monoclinic Pb2CoTaO6 in No. 12 was studied in r2SCAN+U, where its net magnetic moment μ equals 0.00 μB per atom.
CaPd2Sn2 in P-4m2 (wavelength: 633, thickness: 10) was studied in PBEsol, where its chroma equals 26, its solar absorptance αs (flat surface) equals 30 %, its T_vis (daylight, 10 nm thick film) equals 51 %, its width of the photon-energy interval showing hyperbolic behaviour equals 0.00 eV and its reflectivity difference ΔR between polarisations at λ = 633 nm equals 2 points.
trigonal K3AlSb2O6 in No. 164 was studied in r2SCAN, where its formation energy per atom equals -1.93 eV per atom.
Within r2SCAN, rhombohedral thallium pyrovanadate (Tl4V2O7) in No. 166 is found to have an electron effective mass in the lightest direction of 1.31 mₑ, an effective electron mass mn* in the direction of largest mass of 47.69 mₑ, an electron density-of-states effective mass of 4.75 mₑ, an energy separation to the next conduction band at the CBM of 0.00 eV, a smallest splitting between the lowest and next conduction bands near the conduction band minimum of 0.00 eV and an energy separation between the CBM and the opposite-spin conduction band edge of 0.00 eV.
Within r2SCAN, tetragonal Ca4GeS5 in No. 79 is found to have a density ρ of 2.86 g/cm^3 and a crystal binding energy relative to isolated atoms of 4.68 eV per atom.
Within HSE06, triclinic Li4WO5 in No. 2 is found to have a net magnetic moment μ of 0.00 μB per atom.
Within r2SCAN, monoclinic tricalcium divanadate (Ca3V2O8) in No. 12 is found to have a net magnetic moment μ of 0.00 μB per atom.
Within r2SCAN+U, orthorhombic Li2CrO3 in No. 71 is found to have a density ρ of 3.91 g/cm^3, an E_hull (compound itself excluded from the hull) of 61 meV atom⁻¹ and a Fermi-level density of states of 0.27 per eV per atom.
α-NaFeO2-type SrHfN2 in No. 166 was studied in r2SCAN, where its optical permittivity ε_opt equals 8.57, its min ω_opt(Γ) equals 85 1/cm, its wavenumber of the highest vibrational mode at the Brillouin zone center with TO–LO splitting equals 615 1/cm and its average frequency ω_avg of the polar lattice vibrations equals 113 1/cm.
bixbyite In2O3 in Ia-3 was studied in r2SCAN+rVV10, where its mean atomic volume equals 13.0 Å³ per atom. In the lab, it shows a volume of 12.94 Å³/atom (diffraction).
tetragonal Hg2ZrF8 in No. 121 was studied in r2SCAN, where its mean atomic volume equals 14.2 Å³ per atom.
SrIF in P63/mmc was studied in r2SCAN, where its net magnetic moment μ equals 0.00 μB per atom.